Compound & Symmetry & Case & experiment & Functional & Result \\
\hline
Ho4SnTe3 & I4/mmm & - & - & r2SCAN+rVV10 & theoretical density 8.42 g/cc; decomposition energy ΔEd (compound minus competing phases) 0 meV per atom; electronic density of states at the Fermi level N(EF) 0.37 per eV per atom \\
Al8C5S2 & R-3m & - & - & HSE06+D3 & atomic volume 13.0 Å3/atom \\
ZnGaAl & P3m1 & - & - & phonons alone in r2SCAN, at 300 K & electron MFP at 300 K from r²SCAN 10.3 nm \\
NaCuO2 & C2/m & - & volume = 11.45 Å³/atom (diffraction) & r2SCAN+rVV10 & atomic volume 11.1 Å3/atom \\
FeZn3 & R-3m & double counting: fixed, bands: r2scan, kelvin: 600 & - & r2SCAN+DMFT at 600 K with a fixed double counting & relative change in ρ at one-tenth of the assumed scattering rate 17 %; thermoelectric power factor S²σ of the paramagnetic phase at 600 K from DMFT 10.7 μW/(cm K²); κe(600 K) from paramagnetic DMFT 10.0 W m⁻¹ K⁻¹ \\
Sb2O3 & P212121 & - & - & DFT-r2SCAN & net spin moment 0.00 μ_B/atom \\
Cs2Cd3Te4 & P42/mcm & - & - & r2SCAN+rVV10 & formation energy per atom -0.85 eV/atom \\
CaPt3O6 & Cmmm & - & - & DFT-r2SCAN & computed direct band gap 0.31 eV \\